crystal  symmetry  case  theory  result  experimental value
Co3PdC  Pm-3m  -  DFT (r2SCAN)  density 8.905 g/cc; average nearest-neighbour interatomic distance 2.060 Å; lattice constant a 3.804 Å; mean bond length between the Co site and its 2 nearest neighbours 1.902 Å  -
Sc4CuAgGa6  Fmm2  -  DFT (r2SCAN)  density 6.080 g/cc; average nearest-neighbour interatomic distance 2.618 Å; lattice constant a 6.510 Å; cell length b 8.649 Å; lattice parameter c 14.93 Å; average bond length from Cu to its 3 closest atoms 2.403 Å  -
Cr3Ru  Immm  -  DFT (r2SCAN)  density 8.902 g/cc; average nearest-neighbour interatomic distance 2.429 Å; lattice constant a 2.867 Å; cell length b 4.119 Å; lattice parameter c 8.123 Å; mean bond length between the Cr site and its 8 nearest neighbours 2.486 Å  -
ZrPtIn  F-43m  -  DFT (r2SCAN)  density 10.10 g/cc; average nearest-neighbour interatomic distance 2.777 Å; lattice constant a 6.414 Å; mean bond length between the In site and its 4 nearest neighbours 2.777 Å  -
cubic Si  Ia-3, no. 206  +3% uniaxial strain along [001]  DFT (r2SCAN)  density 2.492 g/cc; average nearest-neighbour interatomic distance 2.322 Å; d_min(Si–first shell) 2.322 Å; longest Si–neighbour distance in the first coordination sphere 2.431 Å; average lateral strain -0.453 %  Si (Si-III (gamma), cubic, Ia-3): density = 2.559 g/cm³ (metastable, after pressure release)
cubic NbRh2Al intermetallic  Fm-3m, no. 225  -  DFT (r2SCAN)  density 9.068 g/cc; average nearest-neighbour interatomic distance 2.686 Å; lattice constant a 6.202 Å; mean bond length between the Rh site and its 8 nearest neighbours 2.686 Å  -
rhombohedral magnesium cadmium tin telluride (Mg2CdSn2Te5)  R3m, no. 160  -  DFT (r2SCAN)  density 4.517 g/cc; average nearest-neighbour interatomic distance 2.873 Å; lattice constant a 4.580 Å; lattice parameter c 62.94 Å; mean bond length between the Sn site and its 4 nearest neighbours 3.123 Å  -
orthorhombic PbSn2SiO8  Cmmm, no. 65  -  DFT (r2SCAN)  density 7.319 g/cc; average nearest-neighbour interatomic distance 1.924 Å; lattice constant a 6.557 Å; cell length b 6.607 Å; lattice parameter c 6.292 Å; mean bond length between the Pb site and its 6 nearest neighbours 2.153 Å  -
monoclinic niobium cadmium bromide (NbCdBr4)  C2/m, no. 12  -  r2SCAN+D3(BJ)  density 5.363 g/cc; average nearest-neighbour interatomic distance 2.658 Å; lattice constant a 13.73 Å; cell length b 3.520 Å; lattice parameter c 7.495 Å; angle β between the conventional lattice vectors a and c 116.2 deg  -
orthorhombic ordered Al0.8Ga0.2N  Immm, no. 71  -  hybrid DFT (HSE06)  density 4.883 g/cc; average nearest-neighbour interatomic distance 2.018 Å; lattice constant a 2.876 Å; cell length b 4.068 Å; lattice parameter c 14.39 Å; mean bond length between the Al site and its 6 nearest neighbours 2.028 Å  -
Be2ZnCdSe4  I-4  -  DFT (r2SCAN)  density 5.062 g/cc; average nearest-neighbour interatomic distance 2.323 Å; lattice constant a 5.579 Å; lattice parameter c 10.79 Å; average bond length from Cd to its 4 closest atoms 2.615 Å; average bond length from Zn to its 4 closest atoms 2.473 Å  -
hexagonal ordered Hf1.5Zr0.5MoN3  P-6m2, no. 187  -  DFT (r2SCAN)  density 11.24 g/cc; average nearest-neighbour interatomic distance 2.210 Å; lattice constant a 3.048 Å; lattice parameter c 16.58 Å; mean bond length between the Mo site and its 6 nearest neighbours 2.183 Å  -
rhombohedral C3Si11  R3m, no. 160  -  DFT (r2SCAN)  density 2.620 g/cc; average nearest-neighbour interatomic distance 2.069 Å; lattice constant a 3.494 Å; lattice parameter c 62.04 Å; mean bond length between the C site and its 4 nearest neighbours 2.048 Å  -
L12 AgCu3  Pm-3m, no. 221  -  DFT (r2SCAN)  density 9.575 g/cc; average nearest-neighbour interatomic distance 2.635 Å; lattice constant a 3.727 Å; mean bond length between the Ag site and its 12 nearest neighbours 2.635 Å  -
trigonal Ni2Cu3 intermetallic  P-3m1, no. 164  -  DFT (r2SCAN)  density 8.271 g/cc; average nearest-neighbour interatomic distance 2.345 Å; lattice constant a 3.879 Å; lattice parameter c 4.747 Å; first-shell ⟨d⟩ at the Cu site 2.531 Å  -
orthorhombic BeMg4Se2Te3  Imm2, no. 44  -  hybrid DFT (HSE06)  density 3.798 g/cc; average nearest-neighbour interatomic distance 2.599 Å; lattice constant a 4.274 Å; cell length b 4.276 Å; lattice parameter c 30.95 Å; mean bond length between the Be site and its 4 nearest neighbours 2.512 Å  -
CdZn8  I4/mmm  -  DFT (r2SCAN)  density 7.705 g/cc; average nearest-neighbour interatomic distance 2.683 Å; lattice constant a 8.345 Å; lattice parameter c 3.933 Å; mean bond length between the Cd site and its 12 nearest neighbours 2.843 Å  -
NiAu4In  P4/mmm  -  DFT (r2SCAN)  density 15.63 g/cc; average nearest-neighbour interatomic distance 2.772 Å; lattice constant a 3.110 Å; lattice parameter c 10.55 Å; mean bond length between the In site and its 12 nearest neighbours 2.994 Å  -
hexagonal MgRh5 intermetallic  P-62m, no. 189  -  DFT (r2SCAN)  density 10.60 g/cc; average nearest-neighbour interatomic distance 2.691 Å; lattice constant a 4.718 Å; lattice parameter c 4.381 Å; mean bond length between the Rh site and its 12 nearest neighbours 2.708 Å  -
trigonal gallium indium antimonide (Ga2InSb2)  P-3m1, no. 164  -  DFT (r2SCAN)  density 6.007 g/cc; average nearest-neighbour interatomic distance 2.893 Å; lattice constant a 4.609 Å; lattice parameter c 7.480 Å; mean bond length between the Ga site and its 7 nearest neighbours 3.025 Å  -
hexagonal hafnium germanide (HfGe)  P6_3/mmc, no. 194  started as NiAs type  DFT (r2SCAN)  density 10.03 g/cc; average nearest-neighbour interatomic distance 2.751 Å; lattice constant a 3.813 Å; lattice parameter c 6.600 Å; minimum distance from Hf to any other atom 2.751 Å  -
tetragonal HfV2 intermetallic  I4/mmm, no. 139  -  DFT (r2SCAN)  density 9.540 g/cc; average nearest-neighbour interatomic distance 2.644 Å; lattice constant a 3.168 Å; lattice parameter c 9.722 Å; mean bond length between the Hf site and its 14 nearest neighbours 2.999 Å  HfV2 (Laves C15, Fd-3m): density = 9.3 g/cm³
orthorhombic AuLuOSe  Cmme, no. 67  -  DFT (r2SCAN)  density 10.67 g/cc; average nearest-neighbour interatomic distance 2.381 Å; lattice constant a 5.496 Å; cell length b 5.522 Å; lattice parameter c 9.577 Å; mean bond length between the Lu site and its 4 nearest neighbours 2.218 Å  -
orthorhombic beryllium calcium oxide (BeCa2O3)  Imm2, no. 44  -  DFT (r2SCAN)  density 3.298 g/cc; average nearest-neighbour interatomic distance 1.924 Å; lattice constant a 3.545 Å; cell length b 11.76 Å; lattice parameter c 3.313 Å; mean bond length between the Ca site and its 4 nearest neighbours 2.318 Å  -
Sc3AgGa2  P4/mmm  -  DFT (r2SCAN)  density 5.536 g/cc; average nearest-neighbour interatomic distance 2.901 Å; lattice constant a 3.359 Å; lattice parameter c 10.16 Å; mean bond length between the Ag site and its 8 nearest neighbours 2.953 Å  -
trigonal CdAs2O6  P-31m, no. 162  -  DFT (r2SCAN)  density 5.937 g/cc; average nearest-neighbour interatomic distance 1.890 Å; lattice constant a 4.853 Å; lattice parameter c 4.913 Å; mean bond length between the Cd site and its 6 nearest neighbours 2.320 Å  a = 4.827, c = 4.866 Å (293 K, diffraction)
rhombohedral Ga2CO  R-3m, no. 166  -  DFT (r2SCAN)  density 6.328 g/cc; average nearest-neighbour interatomic distance 2.029 Å; lattice constant a 3.155 Å; lattice parameter c 30.58 Å; first-shell ⟨d⟩ at the Ga site 2.095 Å  -
tetragonal Pd2Ag2Zn intermetallic  I4/mmm, no. 139  -  DFT (r2SCAN)  density 10.63 g/cc; average nearest-neighbour interatomic distance 2.689 Å; lattice constant a 2.931 Å; lattice parameter c 17.96 Å; mean bond length between the Ag site and its 12 nearest neighbours 2.882 Å  -
tetragonal ordered In0.2Ga0.8P  I-4m2, no. 119  -  DFT (r2SCAN)  density 4.280 g/cc; average nearest-neighbour interatomic distance 2.385 Å; lattice constant a 3.913 Å; lattice parameter c 27.81 Å; mean bond length between the P site and its 4 nearest neighbours 2.401 Å  -
cubic HfFeIrZn intermetallic  F-43m, no. 216  -  DFT (r2SCAN)  density 13.54 g/cc; average nearest-neighbour interatomic distance 2.696 Å; lattice constant a 6.225 Å; mean bond length between the Hf site and its 8 nearest neighbours 2.696 Å  -
tetragonal ZrGeO4  I-4m2, no. 119  -  DFT (r2SCAN)  density 5.085 g/cc; average nearest-neighbour interatomic distance 1.923 Å; lattice constant a 3.822 Å; lattice parameter c 10.19 Å; mean bond length between the Ge site and its 6 nearest neighbours 1.922 Å  -
trigonal Sn3Cd3Se5Te  P3m1, no. 156  -  DFT (r2SCAN)  density 4.973 g/cc; average nearest-neighbour interatomic distance 2.746 Å; lattice constant a 4.301 Å; lattice parameter c 25.34 Å; mean bond length between the Sn site and its 4 nearest neighbours 2.996 Å  -